## ordered CdS0.5Se0.5 (space group R3m)
PBE0@PBE results
calculated band gap: 2.22 eV

## wurtzite zinc sulphide
HSE06@PBE results
calculated band gap: 3.46 eV
measured: band gap = 3.87 eV

## Y2Tl2S3O (space group Pm), -1% (001) biaxial strain
HSE06@PBE results
calculated band gap: 1.86 eV

## PbGe3O8 (space group Cmmm)
revPBE results
remark: doubtful: the gap is so narrow that the bands may be crossed or inverted
calculated band gap: 0.06 eV

## CuAu-I ordered InGaAs2 (space group P-4m2), +0.75% biaxial strain in the (001) plane
HSE06 hybrid DFT results
calculated band gap: 0.36 eV
measured: unstrained Ga0.5In0.5As (alloy, F-43m): band gap = 0.81 eV

## ordered Ta0.5Nb0.5As0.5P0.5 (space group Imm2), uniaxial strain ε = +1.6% along [010]
r2SCAN+rVV10 results
calculated band gap: 0.00 eV

## ordered K0.5Li0.5NbO3 (space group R32)
HSE06@PBE results
calculated band gap: 3.80 eV

## WZrSi4 (space group F222), at the lattice parameters of TiWSi4
MS2 results
calculated band gap: 0.00 eV

## Fe4HfLaSi4 (space group C2/m)
DFT (PBE) results
calculated band gap: 0.00 eV

## CuMnSb (space group I-4m2), +2% uniaxial strain along [001]
DFT (PBE) results
calculated band gap: 0.00 eV
measured: unstrained CuMnSb (F-43m): band gap = 0 eV (a metal, no gap)

## AsTaF8 (space group Cmmm)
HSE06@PBE results
calculated band gap: 4.30 eV

## Al4AsPSb2 (space group Pm), at 1.5 GPa
HSE06@PBE results
calculated band gap: 1.25 eV

## Sn2NiCu5 (space group Pmm2), uniaxial strain ε = -1.2% along [001]
r2SCAN meta-GGA results
calculated band gap: 0.00 eV

## Al2Ga4P5As (space group Cm)
HSE06@PBE results
calculated band gap: 2.16 eV

## In3Al3N5P (space group P3m1), +0.75% biaxial strain in the (0001) plane
optB88-vdW results
calculated band gap: 0.00 eV

## SbAlN2 (space group Cm)
MS2 results
calculated band gap: 1.21 eV

## SnIn2CdSb4 (space group Cm)
DFT (PBE) results
calculated band gap: 0.00 eV

## Pb4P (space group I4/mmm)
DFT (PBEsol) results
calculated band gap: 0.00 eV

## ScAuGe (space group P63mc), +1% biaxial strain in the (11-20) plane
r2SCAN meta-GGA results
calculated band gap: 0.00 eV

## ZnCaCl4, atomically thin sheet, under an in-plane biaxial strain of +3%
r2SCAN meta-GGA results
calculated band gap: 4.43 eV

## sodium tetrachloroindate (space group P3m1)
GW (G0W0 from PBE) results
calculated band gap: 1.10 eV

## cubic perovskite cesium lead triiodide
PBEsol0 results
calculated band gap: 2.34 eV

## HfCl4 (space group P2/c), +4.5% shear strain between [010] and [001]
HSE06@PBE results
calculated band gap: 5.36 eV

## WSSe (space group P-6m2)
PBE+D3(BJ) results
calculated band gap: 0.85 eV
measured: WSSe (P3m1): optical gap = 1.9 eV (film, 1 layer, 0 K, photoluminescence)

## Cr2Nb2CN (space group P4mm), uniaxial strain ε = -3% along [100]
DFT-LDA results
calculated band gap: 0.00 eV

## CuNiTi2 (space group P2_1/m), uniaxial strain ε = -0.75% along [001]
DFT (PBE) results
calculated band gap: 0.00 eV

## ordered Hf0.5Zr0.25Ti0.25O2 (space group Cm), under 8 GPa
HSE06 hybrid DFT results
calculated band gap: 4.50 eV

## In2MnSnTe4 (space group I-42m)
HSE03 results
calculated band gap: 0.00 eV

## half-Heusler CuMgSb (space group F-43m)
DFT (PBEsol) results
calculated band gap: 0.00 eV

## 4H-SnS2 (space group P63mc), +1.6% biaxial strain in the (0001) plane
HSE06 hybrid DFT results
calculated band gap: 1.79 eV
measured: unstrained SnS2 (4-layer polytype, P63mc): band gap = 2.22 eV (optical absorption)

## ZrHf2O6 (space group P-3m1)
vdW-DF2 results
calculated band gap: 3.58 eV

## ZnAl2O4 spinel (space group Fd-3m), +2.4% biaxial strain in the (001) plane
HSE06@PBE results
calculated band gap: 5.80 eV